MVS run on Cd3SnS2Te2 (P3m1), 6 GPa finished: calculated band gap = 0.7 eV
hybrid DFT (HSE06) run on ordered In0.8Al0.2P0.2As0.8 (R3m) finished: volume = 27 Å³ per atom
LAK run on Au2Sb (Fm-3m) finished: energy of formation = 0.1 eV per atom
DFT (PBEsol) run on famatinite In0.25Ga0.75As, 3 GPa finished: lowest optical phonon at the zone centre (negative if imaginary) = 58.42 cm⁻¹
DFT (PBEsol) run on Cd2Zn4SOTe4 (C2) finished: transverse speed of sound in a polycrystal = 1.847 km/s, elastic Debye temperature = 211.7 K
hybrid DFT (HSE06) run on In2Ga2PAs3 (P3m1), at 6 GPa finished: calculated band gap = 0.8 eV
hybrid DFT (HSE06) run on CdRuPdIn (F-43m) (remark: without LO-TO splitting) finished: top optical phonon = 183 cm⁻¹
MVS run on ScNbO4 (Pnc2) (remark: doubtful) finished: mean electron mass = 2.68 electron masses
DFT (r2SCAN) run on TiPdNiAl (F-43m) finished: energy of formation = -0.7 eV per atom
DFT (r2SCAN) run on La4Ni3PtZn2 (Cm) finished: density of states within about 0.4 eV of the Fermi level = 0.738 states/eV per atom, shear modulus (Hill average) = 21.26 GPa, Young's modulus (Hill average) = 58.58 GPa, highest zone-centre vibration of the computed cell = 180.8 cm⁻¹, energy of mixing from La2Ni2Zn and La2Pt2Zn in the Immm structure = -2.320 meV/atom, Poisson's ratio (Hill average) = 0.378
DFT-LDA run on orthorhombic Cu2GeSe3 (Imm2) finished: energy of formation = -0.2 eV per atom [lab value: formation enthalpy = -174.5 kJ/mol (298 K, EMF)]
HSEsol run on LaEuPo2 (P4/mmm) finished: calculated band gap = 0.0 eV
EAM (force field) run on Ti2Ag (I4/mmm), -2% uniaxial strain along [100] finished: volume = 18 Å³ per atom
PET-OMat-S (machine-learned potential) run on HfNbRuN3 (P312) finished: volume = 11 Å³ per atom
DFT (PBEsol) run on CsO2F2 (C2/m) finished: mean distance from the Cs site to its 6 nearest neighbours = 2.956 Å
DFT (PBEsol) run on ordered AgBr0.2I0.8 (I4/mmm), (110) plane strained biaxially by +2%, remaining dimensions unchanged finished: calculated band gap = 0.4 eV
r²SCAN-L run on Sr2TlTaO6 (Fm-3m) finished: mean electron mass = 0.37 electron masses
hybrid DFT (HSE06) run on rocksaline MgMoN2, -1.5% biaxial strain parallel to (10-10) finished: calculated smallest direct gap = 2.215 eV
DFT (PBEsol) run on Nb (Fddd), 9 GPa finished: lattice constant a = 2.693 Å, lattice constant b = 5.264 Å, lattice constant c = 9.610 Å, density = 9.059 g/cm³, mean distance to the nearest neighbour = 2.693 Å, shortest distance from Nb to its first shell of neighbours = 2.693 Å [lab value: Nb (Im-3m) at ambient pressure: density = 8.6 g/cm³ (fibre)]
PET-OMat-S (machine-learned potential) run on CrZrCN (R3m) (remark: not the ground state; without LO-TO splitting) finished: top optical phonon = 634 cm⁻¹
DFT (r2SCAN) run on Cd5ZnSeS3Te2 (Cm) finished: mean electron mass = 0.13 electron masses
rVV10 run on GaBrI2 (P-1) finished: mean electron mass = 0.88 electron masses
BEEF-vdW run on AlZn3GaSe6 (R3m) finished: volume = 24 Å³ per atom
evGW0@PBEsol run on zinc-blende BP (F-43m), -2.4% biaxial strain parallel to (111) finished: calculated smallest direct gap = 4.038 eV [lab value: BP (F-43m): smallest direct gap = 4.25 eV (film, photo- and electroreflectance)]
PET-MAD-S 1.6 (machine-learned potential) run on W4Mo2C3Si3 (P3m1) finished: volume = 12 Å³ per atom
PBEsol+U run on LuNiF6 (R-3), keeping the LuRhF6 lattice finished: largest spin moment on one atom = 2.378 μB
hybrid DFT (HSE06) run on B2PSb (R3m), +1.5% strain applied along the [0001] axis finished: calculated smallest direct gap = 1.768 eV
DFT (r2SCAN) run on HfRhSi2 (Pmn21) finished: density of states within about 0.2 eV of the Fermi level = 0.355 states/eV per atom
DFT (r2SCAN) run on SrIrSn (P4/nmm) finished: density of states within about 0.2 eV of the Fermi level = 0.507 states/eV per atom, Drude plasma energy (mean over directions) = 3.155 eV, Drude plasma energy (in the basal plane) = 3.270 eV, Drude plasma energy (along c) = 2.914 eV, resistivity times mean free path, ρλ (mean over directions) = 22.22 10⁻¹⁶ Ω m², resistivity times mean free path, ρλ (in the basal plane) = 20.29 10⁻¹⁶ Ω m²
rev-vdW-DF2 run on trigonal Se (P3121), -0.8% biaxial strain parallel to (11-20) finished: calculated smallest direct gap = 0.639 eV [lab value: unstrained Se (P3221): smallest direct gap = 1.95 eV (at an unstated temperature)]
PET-OMat-S (machine-learned potential) run on MgYAlSi2 (P3m1) (remark: without LO-TO splitting) finished: top optical phonon = 351 cm⁻¹
DFT (r2SCAN) run on CsKNaAu3Bi2 (R3m) finished: mean electron mass = 0.15 electron masses